Simulation summary

Crystal & Space group & lab value & Method & Remark & Result \\
\hline
Er3Pt & Pnma & - & r2SCAN & 4f moments left out; the magnetic order is undecided & site magnetic moment (max.) 0.04 Bohr magnetons; μ_0M_s 0.05 T; modulus of the electron spin polarization P(E$_{F}$) 17 %; ferromagnetic stabilization energy relative to the lowest competing magnetic order 3 meV per magnetic atom \\
Sb$_{2}$TeSe$_{2}$ & #160 & volume = 28.79 Å³/atom (diffraction) & r2SCAN+rVV10 & - & V/N 29.0 Å³/atom \\
half-Heusler ErNiBi & F-43m & - & r2SCAN+rVV10 & - & κ$_{L}$ along the highest-κ direction at room temperature (r2SCAN, BTE) 12.91 W/(m·K) \\
Y$_{3}$Zr$_{2}$N$_{4}$ (001) surface & #12 & - & r2SCAN & - & work function 3.61 eV \\
TiW2Ge6 & C222 & - & r2SCAN & - & B$_{0}$ 166 GPa \\
Hf$_{2}$Al$_{4}$C$_{5}$ & #166 & - & Ziman's formula (on r2SCAN's electron-phonon coupling, with PBEsol's spin-orbit correction) & - & phonon-limited TCR at room temperature 0.476 % per K \\
Hf3Pd4Si4 & Immm & - & r2SCAN & - & V/N 15.9 Å³/atom \\
Cu$_{5}$Sn$_{2}$ & #63 & - & PBEsol & - & calculated E$_{gap}$ 0.00 eV \\